Computed values

tantalum niobium nitride (TaNb₄N₅) [Amm2] by PET-OMat-S (machine-learned potential) -> B0 321 GPa
Ca2SnO4 [Pbam] by PBE -> B0 117 GPa; vs lab value: bulk modulus = 125 GPa (orthorhombic Pb2PtO4-type, 300 K, high-pressure synchrotron powder XRD)
TaNb₃Si₄C₈ [I4̄m2] by PET-OMat-S (machine-learned potential) -> B0 184 GPa
intermetallic RhCoNi₃ [Imm2] by MACE-MPA-0 (machine-learned potential) -> B0 216 GPa
Ga₄AlP₄As [Cm] by GFN1-xTB (tight binding) -> B0 67 GPa
zirconium tin sulfide (ZrSnS₄) [P2/m] by PBE+D3(BJ) -> B0 36 GPa
intermetallic Ti₂CuAl [Pmmm] by PBEsol -> B0 128 GPa
sodium lithium hydride (NaLi₃H₄) [Pm3̄m] by PET-OMAD-S (machine-learned potential) -> B0 39 GPa